DFT (PBEsol) run on Cl4Cs6O [R-3c], +2% uniaxial strain along [0001] finished: unit-cell parameter a = 13.06 Å, unit-cell edge length c = 16.85 Å, D_calc = 3.824 g cm⁻³, mean nearest-neighbor separation = 3.052 Å, minimum first-shell distance around Cl = 3.425 Å, largest Cl–ligand distance in the first coordination shell = 3.807 Å; vs experimental value: unstrained Cl4Cs6O (R-3c): a = 13.247, c = 16.58 Å (diffraction)
DFT (PBEsol) run on C3GeSi4 [P63mc], -3% uniaxial strain along [0001] finished: average volume per atom = 12 A^3/atom